PBE run on Nb₂WHfO₈ in Pmmm finished: N(E) within ~0.4 eV of EF = 0.498 states/eV per atom
vdW-DF-cx run on W₄NbGeSi₉ in I4mm finished: N(E) within ~0.4 eV of EF = 0.201 states/eV per atom
revTPSS run on Pt₂Ti₂GeSi in Pmn2₁ (remark: doubtful: the average over energy may be far from the value at the Fermi level itself, and can even change the other way) finished: N(E) within ~0.4 eV of EF = 0.459 states/eV per atom
PBE run on Ni₂CoRuSi₈ in P2/m, (001) biaxial strain, ε = -1.5% finished: N(E) within ~0.4 eV of EF = 0.280 states/eV per atom, ΔE vs. the undeformed cell = 4.918 meV/atom, average in-plane stress (tensile positive) = -3.744 GPa
PBE run on ordered ZrSe₀.₅Te₁.₅ in P3̄m1 finished: N(E) within ~0.4 eV of EF = 0.431 states/eV per atom
PBE run on Ru₂Ta₄C₃N₃ in P6̄2m (remark: doubtful) finished: N(E) within ~0.4 eV of EF = 0.553 states/eV per atom
PBEsol run on inverse spinel triiron tetraoxide, at p = 2 GPa finished: N(E) within ~0.4 eV of EF = 0.498 states/eV per atom, spin polarization around the Fermi energy = -63.25 %, highest spin moment of any atom = 3.464 Bohr magnetons [lab value: Fe3O4 (Fd-3m) at ambient pressure: ordered moment 3.82 μB (single crystal, for Fe, 298 K, A (tetrahedral) site, 1.2% Ti, room temperature uncertain)]
r2SCAN run on Ge₅Sn₇ in Pmm2 finished: N(E) within ~0.4 eV of EF = 0.070 states/eV per atom
LAK run on IrRu₃O₈ in Cmmm finished: N(E) within ~0.4 eV of EF = 0.484 states/eV per atom
BLYP run on VWHf₂O₈ in Cmmm finished: N(E) within ~0.4 eV of EF = 0.483 states/eV per atom, spin polarization around the Fermi energy = 48.75 %, highest spin moment of any atom = 2.204 Bohr magnetons
LDA run on Pb₂Si₂CGe₃ in Cmm2, in the unit cell of Sn₂Si₂CGe₃ finished: N(E) within ~0.4 eV of EF = 0.080 states/eV per atom
r2SCAN+D3(BJ) run on CuAu₂Ge₃ in P3̄m1 finished: N(E) within ~0.4 eV of EF = 0.333 states/eV per atom
r2SCAN+D3(BJ) run on AlNb₃C₂ in P6₃/mmc finished: N(E) within ~0.4 eV of EF = 0.267 states/eV per atom
PBE run on Mo₂W₂Ge₃Si₅ in Pm, +3% axial strain in the [010] direction (remark: doubtful: the average over energy may be far from the value at the Fermi level itself, and can even change the other way) finished: N(E) within ~0.4 eV of EF = 0.164 states/eV per atom
LDA run on CuAl2-type chromium diantimonide, magnetic ordering: ferromagnetic finished: N(E) within ~0.4 eV of EF = 0.660 states/eV per atom, spin polarization around the Fermi energy = 20.51 %, highest spin moment of any atom = 2.306 Bohr magnetons [lab value: CrSb2 (marcasite, Pnnm): ordered moment 1.94 μB (for Cr, neutron diffraction)]
LDA (VWN) run on elemental selenium (Se) in Pmma finished: N(E) within ~0.4 eV of EF = 0.495 states/eV per atom
PBEsol run on Ni3GeSi2 in Pm, +2% uniaxial strain along [001] finished: N(E) within ~0.4 eV of EF = 0.308 states/eV per atom
PBEsol run on iron monoantimonide (FeSb) in Cmcm, (001) biaxial strain, ε = -0.8% finished: N(E) within ~0.4 eV of EF = 0.836 states/eV per atom, highest spin moment of any atom = 1.394 Bohr magnetons, ΔE vs. the undeformed cell = 1.546 meV/atom, average in-plane stress (tensile positive) = -1.812 GPa
PBE run on BiAg₆SbO₈ in P2, in the unit cell of Na₆BiSbO₈ (remark: doubtful) finished: N(E) within ~0.4 eV of EF = 0.422 states/eV per atom
PBEsol run on Co2Pt3Si10 in I4/mmm, +1.2% biaxial strain in the (001) plane finished: N(E) within ~0.4 eV of EF = 0.185 states/eV per atom, ΔE vs. the undeformed cell = 2.076 meV/atom, average in-plane stress (tensile positive) = 1.843 GPa
PBEsol run on Ta₅Zr₂C₇ in C2/m finished: N(E) within ~0.4 eV of EF = 0.295 states/eV per atom, Hill shear modulus = 219.2 GPa, Hill-averaged Young's modulus = 533.0 GPa
PBE run on Au2AgInSn4 in Pmn21, at 0.5 GPa finished: N(E) within ~0.4 eV of EF = 0.436 states/eV per atom
PBEsol run on Sn5Si7 in Cm, +2% biaxial strain in the (001) plane finished: N(E) within ~0.4 eV of EF = 0.099 states/eV per atom, ΔE vs. the undeformed cell = 8.443 meV/atom, average in-plane stress (tensile positive) = 2.591 GPa
PBE run on Mo₂WZrSe₂Te₆ in Pm, at p = 2 GPa finished: N(E) within ~0.4 eV of EF = 0.433 states/eV per atom